When Ru8CuAl7 [I4/mmm] (+1.5% biaxial strain in the (001) plane) is calculated with PET-OMat-S (machine-learned potential), the mean atomic volume is 14 Å³ per atom.
When ordered Sn0.5Ge0.25Si0.25O2 [R3m] is calculated with MACE-MPA-0+D3(BJ) (machine-learned potential), the mean atomic volume is 24 Å³ per atom.
When bcc In is calculated with PBE, the mean atomic volume is 28 Å³ per atom. In the lab, In (I4/mmm) shows a volume of 26.02 Å³/atom (diffraction).
We ran revPBE on anatase TiO2 (+1% uniaxial strain along [001]) and found that its mean atomic volume is 12 Å³ per atom. Experimentally, unstrained TiO2 (I41/amd) has a volume of 11.17 Å³/atom (diffraction).
When ZnO [P42/mnm] is calculated with PBEsol, the mean atomic volume is 12 Å³ per atom. In experiments on ZnO (P63mc), the volume is 11.90 Å³/atom (298 K, diffraction).
We ran GFN1-xTB (tight binding) on alpha-Sn [Fd-3m] (at 1.5 GPa) and found that its mean atomic volume is 34 Å³ per atom. Experiment gives Sn (Fd-3m) at ambient pressure a volume of 34.19 Å³/atom (diffraction).
We ran LDA on WAsI [P-6m2] and found that its mean atomic volume is 20 Å³ per atom.
We ran rSCAN on zinc-blende AlAs [F-43m] and found that its mean atomic volume is 23 Å³ per atom. Experiment gives it a volume of 22.67 Å³/atom (diffraction).